* monoclinic Ta3Ag in P2/m, monoclinic: PET-OMAD-S (machine-learned potential) formation energy 0.2 eV/atom
* L11 CoPt in R-3m, at 12 GPa: EAM (force field) volume 12 Å^3/atom [lab value: CoPt (P4/mmm) at ambient pressure: volume = 13.34 Å³/atom (diffraction)]
* Cu2ZnSnO4 in P-3m1: DFT-PBEsol density of states N(E) averaged over approximately E_F ± 0.2 eV 0.578 states/eV per atom
* BiInSe2Te in R3m: DFT (LDA) (remark: doubtful: the gap is so narrow that the bands may be inverted) conduction-band effective mass 0.18 m_0
* trigonal ordered ReS1.5Se0.5 in P3m1, trigonal: DFT (LDA) density of states N(E) averaged over approximately E_F ± 0.2 eV 0.765 states/eV per atom, G_H 37.49 GPa, VRH-averaged elastic modulus E 92.18 GPa, single-crystal elastic constant C11 131.0 GPa, single-crystal elastic constant C12 18.16 GPa, single-crystal elastic constant C13 35.37 GPa
* trigonal Li2PtC2 in P-3m1, trigonal: DFT-PBE volume 14 Å^3/atom
* LiBiSCl2 in Cmcm: PBE+D3(BJ) calculated band gap 2.4 eV
* gamma-Cu3Sn in Fm-3m, cubic: PET-MAD-S 1.6 (machine-learned potential) volume 14 Å^3/atom [lab value: Cu3Sn (Cmcm): volume = 14.28 Å³/atom (293 K, diffraction)]
* NbAs in I41md, -2% biaxial strain in the (110) plane: DFT (LDA) volume 17 Å^3/atom [lab value: unstrained NbAs (I41md): volume = 17.39 Å³/atom (diffraction)]
* IrAgCd4Ga2 in R3m: optB88-vdW volume 21 Å^3/atom
* tetragonal Li6NBr3 in I4/m, tetragonal, -3% uniaxial strain along [100]: DFT-PBE volume 18 Å^3/atom [lab value: unstrained Li6NBr3 (Fm-3m): volume = 17.59 Å³/atom (diffraction)]
* Ga4ISe2S in Cm: PET-MAD-S 1.6 (machine-learned potential) volume 27 Å^3/atom